First-principles data

[DFT-PBEsol] NbGe3 [I4/mmm], lattice fixed to that of NbGa3: density of states within about 0.2 eV of the Fermi level = 0.685 states/eV per atom, mean Fermi velocity = 5.161 10⁵ m/s, Drude plasma energy (mean over directions) = 6.513 eV, Drude plasma energy (in the basal plane) = 6.530 eV, Drude plasma energy (along c) = 6.480 eV, resistivity times mean free path, ρλ (mean over directions) = 7.414 10⁻¹⁶ Ω m²
[DFT-PBEsol] CsCl-type LuHg [Pm-3m]: density of states within about 0.2 eV of the Fermi level = 0.685 states/eV per atom, mean Fermi velocity = 5.274 10⁵ m/s, shear modulus (Hill average) = 33.32 GPa, Young's modulus (Hill average) = 88.00 GPa, elastic constant C11 = 108.6 GPa, elastic constant C12 = 68.39 GPa
[DFT-r2SCAN] hexagonal niobium diboride, -0.5% [0001] uniaxial strain: density of states within about 0.2 eV of the Fermi level = 0.324 states/eV per atom, mean Fermi velocity = 8.548 10⁵ m/s, Drude plasma energy (mean over directions) = 8.632 eV, Drude plasma energy (in the basal plane) = 8.518 eV, Drude plasma energy (along c) = 8.854 eV, resistivity times mean free path, ρλ (mean over directions) = 6.058 10⁻¹⁶ Ω m²
[DFT-r2SCAN] CaGe [Cmcm]: density of states within about 0.2 eV of the Fermi level = 0.358 states/eV per atom, mean Fermi velocity = 4.531 10⁵ m/s
[DFT-PBE] D022 NbAl3 [I4/mmm]: density of states within about 0.2 eV of the Fermi level = 0.134 states/eV per atom
[DFT-r2SCAN] rock-salt HfN [Fm-3m], +0.8% uniaxial strain along [110]: density of states within about 0.2 eV of the Fermi level = 0.298 states/eV per atom, mean Fermi velocity = 11.07 10⁵ m/s, Drude plasma energy (mean over directions) = 9.310 eV, resistivity times mean free path, ρλ (mean over directions) = 6.537 10⁻¹⁶ Ω m², energy relative to the unstrained cell = 0.884 meV/atom, uniaxial stress, positive in tension = 2.954 GPa; vs experiment: HfN (Fm-3m): plasma energy 8.01 eV (film, 295 K, Drude-Lorentz fit to published optical spectra)
[DFT-r2SCAN] body-centered cubic barium: density of states within about 0.2 eV of the Fermi level = 1.148 states/eV per atom, mean Fermi velocity = 4.475 10⁵ m/s
[DFT-PBEsol] B2 YAu [Pm-3m]: density of states within about 0.2 eV of the Fermi level = 0.609 states/eV per atom, mean Fermi velocity = 6.091 10⁵ m/s, shear modulus (Hill average) = 32.37 GPa, Young's modulus (Hill average) = 87.32 GPa, elastic constant C11 = 131.3 GPa, elastic constant C12 = 78.67 GPa
[DFT (LDA)] D022 vanadium trialuminide [I4/mmm] (remark: doubtful): density of states within about 0.2 eV of the Fermi level = 0.209 states/eV per atom
[DFT-PBEsol] B2 MgPd: density of states within about 0.2 eV of the Fermi level = 0.451 states/eV per atom, mean Fermi velocity = 7.835 10⁵ m/s
[DFT-r2SCAN] GaAgRuTi [I-4m2]: density of states within about 0.2 eV of the Fermi level = 0.570 states/eV per atom, mean Fermi velocity = 4.042 10⁵ m/s, Drude plasma energy (mean over directions) = 4.665 eV, Drude plasma energy (in the basal plane) = 4.858 eV, Drude plasma energy (along c) = 4.254 eV, resistivity times mean free path, ρλ (mean over directions) = 11.06 10⁻¹⁶ Ω m²
[DFT (LDA)] VTiC2 [P4/mmm]: density of states within about 0.2 eV of the Fermi level = 0.407 states/eV per atom, mean Fermi velocity = 4.427 10⁵ m/s
[DFT-PBEsol] TiNbCN [P3m1]: density of states within about 0.2 eV of the Fermi level = 0.732 states/eV per atom, mean Fermi velocity = 2.472 10⁵ m/s, shear modulus (Hill average) = 118.0 GPa, Young's modulus (Hill average) = 310.2 GPa, elastic constant C11 = 500.4 GPa, elastic constant C12 = 175.4 GPa; vs experiment: TiNbCN (alloy, Fm-3m): Young's modulus 460 GPa (sound velocity)
[DFT-PBEsol] Al5MoWTi [P4/mmm]: density of states within about 0.2 eV of the Fermi level = 0.720 states/eV per atom, shear modulus (Hill average) = 57.27 GPa, Young's modulus (Hill average) = 151.8 GPa, elastic constant C11 = 190.7 GPa, elastic constant C12 = 157.0 GPa, elastic constant C13 = 101.3 GPa
[DFT-PBE] rutile-type rhodium dioxide: density of states within about 0.2 eV of the Fermi level = 0.662 states/eV per atom
[AM05] Al2LaGe2 [P-3m1], -2% [0001] uniaxial strain: density of states within about 0.2 eV of the Fermi level = 0.353 states/eV per atom, energy relative to the unstrained cell = 2.185 meV/atom, uniaxial stress, positive in tension = -1.740 GPa
[DFT-r2SCAN] Cu2CoTi [P4mm] (remark: doubtful): density of states within about 0.2 eV of the Fermi level = 0.521 states/eV per atom
[DFT-PBE] WZrN [P3m1]: density of states within about 0.2 eV of the Fermi level = 0.314 states/eV per atom, mean Fermi velocity = 6.277 10⁵ m/s
[DFT-PBE] B2 GaRu [Pm-3m]: density of states within about 0.2 eV of the Fermi level = 0.944 states/eV per atom, mean Fermi velocity = 4.594 10⁵ m/s
[DFT (LDA)] cubic Laves phase lanthanum dialuminide [Fd-3m]: density of states within about 0.2 eV of the Fermi level = 0.636 states/eV per atom
[DFT-r2SCAN] osmium dioxide [P4_2/mnm], under biaxial strain of +1% in the (001) plane: density of states within about 0.2 eV of the Fermi level = 0.400 states/eV per atom, Drude plasma energy (mean over directions) = 3.376 eV, Drude plasma energy (in the basal plane) = 3.487 eV, Drude plasma energy (along c) = 3.140 eV, resistivity times mean free path, ρλ (mean over directions) = 16.84 10⁻¹⁶ Ω m², resistivity times mean free path, ρλ (in the basal plane) = 15.77 10⁻¹⁶ Ω m²
[LAK] titanium trialuminide [P4/mmm]: density of states within about 0.2 eV of the Fermi level = 0.664 states/eV per atom
[DFT-PBE] W3Ta [Cmmm]: density of states within about 0.2 eV of the Fermi level = 0.386 states/eV per atom, mean Fermi velocity = 7.178 10⁵ m/s
[DFT-PBEsol] D022 tantalum trialuminide: density of states within about 0.2 eV of the Fermi level = 0.158 states/eV per atom, mean Fermi velocity = 3.498 10⁵ m/s, shear modulus (Hill average) = 109.5 GPa, Young's modulus (Hill average) = 260.4 GPa, elastic constant C11 = 260.1 GPa, elastic constant C12 = 102.8 GPa
[DFT (LDA)] face-centered cubic silver (remark: doubtful): density of states within about 0.2 eV of the Fermi level = 0.257 states/eV per atom
[DFT (LDA)] Nb2VCN2 [I4/mmm]: density of states within about 0.2 eV of the Fermi level = 0.535 states/eV per atom
[LDA+SOC] shandite-type Sn2Ni3S2 [R-3m]: density of states within about 0.2 eV of the Fermi level = 0.504 states/eV per atom
[DFT-PBEsol] antiperovskite MgCNi3, at 3 gigapascals: density of states within about 0.2 eV of the Fermi level = 0.856 states/eV per atom, Drude plasma energy (mean over directions) = 3.402 eV, resistivity times mean free path, ρλ (mean over directions) = 10.98 10⁻¹⁶ Ω m²; vs experiment: MgCNi3 (Pm-3m) at ambient pressure: plasma energy 2.11 eV (polycrystal, 300 K, Drude-Lorentz fit to infrared conductivity)
[DFT-PBE] lithium [Im-3m]: density of states within about 0.2 eV of the Fermi level = 0.479 states/eV per atom, mean Fermi velocity = 8.390 10⁵ m/s
[DFT-PBEsol] MoVC2 [R-3m]: density of states within about 0.2 eV of the Fermi level = 0.548 states/eV per atom, mean Fermi velocity = 5.294 10⁵ m/s
[DFT (LDA)] rock-salt ScN [Fm-3m], at 6 GPa: density of states within about 0.2 eV of the Fermi level = 0.039 states/eV per atom
[DFT-r2SCAN] SnGe4C [I-4m2]: density of states within about 0.2 eV of the Fermi level = 0.162 states/eV per atom